compound & space group & system & measured & method & remark & result \\
\hline
hcp osmium & - & +1% (11-20) biaxial strain & unstrained Os (P63/mmc): volume 13.99 Å³/atom (diffraction) & GGA-PBEsol & - & average volume per atom 14.2 Å3/atom \\
sylvanite AuAgTe4 & - & - & band gap 0 eV (metallic, no gap) & GGA-PBEsol & - & calculated electronic band gap 0.00 eV \\
trigonal In3GaSe4 & P3m1 & - & - & MACE-MPA-0+D3(BJ) (machine-learned potential) & - & average volume per atom 28.8 Å3/atom \\
trigonal TiTa5C6 & P-3m1 & - & - & PET-OMAD-S (machine-learned potential) & - & ΔHf -0.75 eV per atom \\
HfRu2N3 & P-3m1 & - & - & DFT-LDA & doubtful: it includes the strain energy of another functional's geometry & ΔHf -0.55 eV per atom \\
hexagonal boron nitride & - & - & BN (hexagonal (layered), P63/mmc): smallest direct gap 6.42 eV (film, 300 K, photocurrent excitation spectroscopy) & r²SCAN & - & calculated smallest direct gap 4.187 eV \\
cubic perovskite SrNbO3 & Pm-3m & -1.5% biaxial strain in the (001) plane & - & GGA-PBE & - & mass density 5.806 g/cm^3; average nearest-neighbor distance 2.173 Å; minimum first-shell distance around Sr 2.825 Å; longest center-to-vertex distance in the Sr coordination polyhedron 2.860 Å; εzz (z normal to the (001) plane) 0.974 % \\
rhombohedral Li2TaNbO6 & R3 & +1.5% (0001) biaxial strain & - & GGA-PBE & - & εzz (z normal to the (0001) plane) -0.813 % \\
beta-trisilicon tetranitride & - & -1.5% strain applied along the [0001] axis & unstrained Si3N4 (c (cubic), Fd-3m): band gap 4.8 eV & DFT-LDA & - & calculated smallest direct gap 4.449 eV \\
trigonal GeSi3 & P3m1 & +1% (10-10) biaxial strain & - & r²SCAN & - & calculated electronic band gap 0.43 eV \\
monoclinic Ti2HfMoC4 & C2/m & ε = +2.4% along [010], all other strain components zero & - & GGA-PBEsol & - & near-Fermi-level density of states (DOS, window half-width ≈ 0.2 eV) 0.325 states/eV per atom; total energy per atom referenced to zero strain 9.703 meV/atom; uniaxial stress σ (positive in tension) 12.27 GPa \\
tetragonal potassium calcium triiodide & P4/mbm & - & - & GGA-PBE & - & ΔHf -1.68 eV per atom \\
monoclinic In3Al2As5 & Cm & -1.5% (100) biaxial strain & - & GGA-PBE & - & average volume per atom 26.4 Å3/atom \\
orthorhombic HfZrCrN3 & Imm2 & - & - & SevenNet-l3i5 (machine-learned potential) & - & average volume per atom 11.1 Å3/atom \\
monoclinic Sn4S5Se3 & Cm & Cm configuration, 50% heteroatomic pairs & - & PBE+D3(BJ) & - & mass density 5.090 g/cm^3; average nearest-neighbor distance 2.619 Å; unit-cell edge length a 24.44 Å; lattice parameter b 3.735 Å; lattice constant c 6.456 Å; conventional unit-cell parameter β 105.1 ° \\
Si3C & R3m & - & - & GGA-PBE & - & mass density 2.680 g/cm^3; average nearest-neighbor distance 2.035 Å; unit-cell edge length a 3.414 Å; lattice constant c 17.73 Å; Si-site bond distance averaged over the first neighbor shell 2.145 Å \\